Simulation summary

[r2SCAN+D3(BJ)] 1T-PtSe2 (P-3m1), Ti substituting for Pt, 1 in 9: substitution energy = -1.87 eV
[r2SCAN+SOC] CdZn3Te4 (P1), V_Zn⁰ (site 1 of 3), 32-atom simulation cell, with respect to the elemental phases (remark: doubtful: it includes the strain energy of another functional's geometry): defect formation enthalpy ΔHf = 2.43 eV
[DFT (r2SCAN)] Cd2Zn4S5Se (Pm): calculated maximum gap around the Fermi energy = 1.994 eV, calculated ε(lowest unoccupied) − ε(highest occupied) = 1.994 eV
[hybrid DFT (HSE06)] Fr2SnI4 (100) (I4/mmm), 9.2 Å slab: electron affinity = 3.22 eV
[DFT (LDA)] germanium telluride (R-3m), 2D sheet, number of layers: 1: calculated Eg^dir = 0.874 eV
[DFT (r2SCAN)] Ge23Se (P1), intermediate defect pair (remark: doubtful: the cells may differ in a second way, such as a distortion that only some of them made, so their differences needn't come from the stated change): pair interaction energy (negative = attractive) = -0.663 eV
[vdW-DF-cx] KHgTlTe (F-43m), (110) surface, 8.5 Å film (remark: doubtful: it includes the strain energy of another functional's geometry): surface energy per unit area = 0.43 J/m²
[DFT (LDA)] Y8Ge3TeSe4 (R-3m), neutral B interstitial, 32-atom cell: density of states within about 0.4 eV of the Fermi energy = 0.306 states/eV per atom
[DFT (r2SCAN)] InAl7P6As2 (Cm), S substituting for As (site 1 of 2), 1 in 4: calculated maximum gap around the Fermi energy = 1.452 eV, calculated ε(lowest unoccupied) − ε(highest occupied) = 0.000 eV
[DFT (r2SCAN)] Hf2TiIrO8 (100) (Cmm2), 10.0 Å slab: surface energy per unit area = 1.37 J/m²
[DFT-PBEsol] Pd5SnTe2, Pd_Sn⁰ in a sheet, 32-site supercell: work function = 4.42 eV
[DFT (LDA)] Ga7P2As5 (I-4m2), V_As⁰ (site 2 of 3), 28-site supercell: calculated ε(lowest unoccupied) − ε(highest occupied) = 0.000 eV
[DFT-PBEsol] Na3Fe3Se6HO23 (P1): largest atomic spin magnetic moment = 3.752 μ_B
[DFT-PBEsol] aluminum tetraoxycarbide (Cmc21), Pt_Al (site 1 of 3), 1 of 24 replaced: net spin magnetization integrated over the cell = 1 μ_B, largest atomic spin magnetic moment = 0.211 μ_B
[DFT (r2SCAN)] Cu2Si (P-62m): density of states within about 0.4 eV of the Fermi energy = 0.245 states/eV per atom
[r2SCAN+D3(BJ)] mercurous sulfate (P2/c): volume per atom = 16.6 A^3/atom; vs lab value: volume = 16.59 Å³/atom (295 K, diffraction)